Calculated properties

HSE06 predicts that TiNbVW (F-43m) (at 3 GPa) has a computed band gap of 0.00 eV.
mTASK predicts that A15 Fe (+2.4% equibiaxial strain in (001), other strain components zero) has a magnetization M of 2.92 Bohr magnetons per atom. Experimentally, unstrained Fe (Im-3m) has a saturation moment per atom of 2.216 μB (extrapolated to 0 K).
OFR2 predicts that hexagonal niobium palladium sulfide (NbPdS2) (P-6m2, no. 187) has a DOS within ~0.2 eV of EF of 0.511 states/eV per atom and an average Fermi velocity of 3.461 10⁵ m/s.
DSH predicts that tetragonal C5CuFeN6O (I4mm, no. 107) (ε_biax = +2.4% in the (001) plane) has a magnetization M of 0.07 Bohr magnetons per atom.
vdW-DF-C09 gives monoclinic Ba-Mg-In compound Ba2MgIn3 (Cm, no. 8) (remark: doubtful: it includes the strain energy of another functional's geometry) a formation energy per atom of -0.51 eV per atom.
optB88-vdW gives tetragonal Co2La2O3S2 (I4/mmm, no. 139) (remark: not the ground state) a DOS within ~0.2 eV of EF of 0.569 states/eV per atom, a spin polarization ratio near the Fermi energy of -28.75 % and a highest spin magnetic moment among all atomic sites of 2.195 μ_B.
HSE06+D3(BJ) gives α-OSn (P4/nmm, no. 129) (uniaxial strain ∥ [110]: -2%) a volume per atom of 16.3 Å3/atom. Experiment gives unstrained OSn (P4/nmm) a volume of 17.48 Å³/atom (diffraction).
HSE06 gives cubic Ru-Al compound RuAl (P2_13, no. 198) a computed band gap of 0.00 eV. Measurements on RuAl (Pm-3m) find a band gap of 0 eV (metallic, no gap).
r2SCAN gives tetragonal Al2As3B (I-4m2, no. 119) (external pressure of 2 GPa) a computed direct gap Eg,dir of 1.186 eV.
PBEsol predicts that rhombohedral KNbO3 has a minimum optical phonon frequency ω_min at the Γ point (imaginary modes negative) of 179.4 cm⁻¹, an orientationally averaged electronic relative permittivity εr,∞ of 5.573, a static refractive index n(0) averaged over directions of 2.361 and a signed birefringence (nε − nω) of -0.087. In experiments on KNbO3 (Amm2), the electronic permittivity is 4.5 (single crystal, at 1060 nm, square of refractive index at 1.06 um), the refractive index is 2.33 (at 633 nm) and the size of the birefringence is 0.1478 (single crystal).
AM05 predicts that tetragonal Sc-Ti-Au compound Sc3TiAu4 (P4/mmm, no. 123) (remark: doubtful: it includes the strain energy of another functional's geometry) has a formation energy per atom of -0.66 eV per atom.
rVV10 gives Hf3S2Se2Te2 (P3m1) (-0.75% biaxial strain in the (0001) plane) a volume per atom of 26.2 Å3/atom.
PBEsol predicts that orthorhombic Au2SSe2Sn (Cmc2_1, no. 36) (remark: doubtful) has an orientationally averaged electronic relative permittivity εr,∞ of 7.457 and a static refractive index n(0) averaged over directions of 2.731.
r2SCAN gives orthorhombic C2GeSi9 (Pmm2, no. 25) (uniaxial strain ∥ [100]: +2.4%) a DOS within ~0.4 eV of EF of 0.038 states/eV per atom, a strain-induced change in total energy of 5.462 meV per atom and a uniaxial stress (+ tensile, − compressive) of 4.475 GPa.
PBEsol predicts that tetragonal niobium tungsten ruthenium silicide (NbWRu6Si4) (I4/mmm, no. 139) (uniaxial strain ∥ [001]: -1%) (remark: without LO-TO splitting) has a highest Γ-point phonon frequency of 423 cm⁻¹.
HSE06 predicts that monoclinic scandium bismuth oxide (ScBiO3) (Cc, no. 9) (ε_biax = +1.5% in the (001) plane) has a computed direct gap Eg,dir of 4.226 eV, a strain-induced change in total energy of 3.117 meV per atom and an avg. in-plane stress (+ = tension) of 2.383 GPa.
PBEsol predicts that GaIn2BP4 (Pm) has a maximum zone-centre vibrational frequency of the computational cell of 658.7 cm⁻¹.
r2SCAN+D3(BJ) gives rhombohedral Cl6Cu2Si (R3, no. 146) a formation energy per atom of -0.92 eV per atom.
DD-RSH-CAM gives Be2SiCN4 (I212121) a computed band gap of 5.99 eV.
PBEsol gives Mg3Nb2O8 (C2/m) a formation energy per atom of -2.75 eV per atom.
MACE-MPA-0 (machine-learned potential) gives trigonal gallium aluminum phosphide (Ga2AlP3) (P3m1, no. 156) a volume per atom of 21.0 Å3/atom.
MACE-MPA-0 (machine-learned potential) predicts that monoclinic strontium calcium lead telluride (Sr2CaPbTe4) (P2/m, no. 10) (uniaxial strain ∥ [001]: +0.5%) has a strain-induced change in total energy of 0.135 meV per atom and a uniaxial stress (+ tensile, − compressive) of 0.243 GPa.
PBEsol gives monoclinic KNaScTe4Y (P2/m, no. 10) (remark: doubtful) an orientationally averaged electronic relative permittivity εr,∞ of 8.109 and a static refractive index n(0) averaged over directions of 2.848.
r2SCAN+SOC predicts that Zr2InN (P63/mmc) (-0.75% uniaxial strain along [0001]) has a DOS within ~0.2 eV of EF of 0.404 states/eV per atom, a strain-induced change in total energy of 0.527 meV per atom and a uniaxial stress (+ tensile, − compressive) of -1.339 GPa.